Within rVV10, MnSnSe4 (C2/m) is found to have an incompressibility of 39 GPa. A palladium-for-platinum substitution (PdPt) (4-fold site) in YPt4Ga2Al (R-3m, rhombohedral) (1/16 substitution) was studied in DFT-PBEsol, where its ΔE_sub equals 0.4 eV. Within DFT-PBEsol, MgCd2S2Te (Cm, monoclinic) is found to have a volume of 27 Å³/atom. Within SevenNet-l3i5 (machine-learned potential), Sc6Fe3Zn3B2C (C2/m) is found to have a Γ-point frequency of the computational cell's topmost phonon branch of 860.5 cm^-1. LiO (P-6m2, hexagonal) was studied in HSE12, where its calculated direct band gap equals 5.356 eV. In the lab, LiO (P63/mmc) shows an optical gap of 3.0 eV (powder, 295 K, UV/Vis diffuse reflectance). Within optB86b-vdW, a (001) thin film of Na2TiO3 (≈8 Å thick, Na → Li substitution at the outermost Na sites) is found to have an electron affinity of 2.8 eV. A chromium-for-manganese substitution (CrMn) in Yb2MnSe4 (I41/amd, tetragonal) (1/4 substitution) was studied in SevenNet-l3i5 (machine-learned potential), where its ΔE_sub equals -0.2 eV. The (100) facet of SrRh2Al2 (P4/nmm, tetragonal) (thickness t = 6.5 Å) was studied in DFT (LDA) (remark: doubtful: it includes the strain energy of another functional's geometry), where its surface formation energy equals 1.6 J m-2. TiCuAl2 (R-3m, rhombohedral) was studied in PET-OMAD-S (machine-learned potential), where its volume equals 15 Å³/atom. Within DFT-PBEsol, Y5GeTe4 (I4/m, tetragonal) is found to have a volume of 27 Å³/atom. Within r2SCAN+rVV10, a freestanding sheet of HfVS2Se2 is found to have a mean density of states in a window of roughly ±0.4 eV centred on EF of 0.361 states/eV per atom, a spin polarisation near the Fermi level of 78.66 % and a largest single-site spin moment (m_max) of 1.348 Bohr magnetons. ScAgGa (Immm, orthorhombic) was studied in vdW-DF2, where its mean density of states in a window of roughly ±0.2 eV centred on EF equals 0.757 states/eV per atom. TiAl2 (I41/amd) was studied in DFT-r2SCAN, where its calculated band gap Eg equals 0.0 eV. Within PET-OMAD-S (machine-learned potential), a neutral Au vacancy (site 2 of 2) in Sr2Au6AgZn (C2/m) (30-atom cell, from the pure elements) is found to have an E_f of 1.0 eV. The (100) facet of RhAl8 (I4/mmm, tetragonal) (thickness t = 4.2 Å) was studied in DFT-HSE06 (remark: doubtful: it includes the strain energy of another functional's geometry), where its surface formation energy equals 1.2 J m-2. Hf4Zr4CN (C2/m) was studied in DFT-r2SCAN, where its incompressibility equals 127 GPa.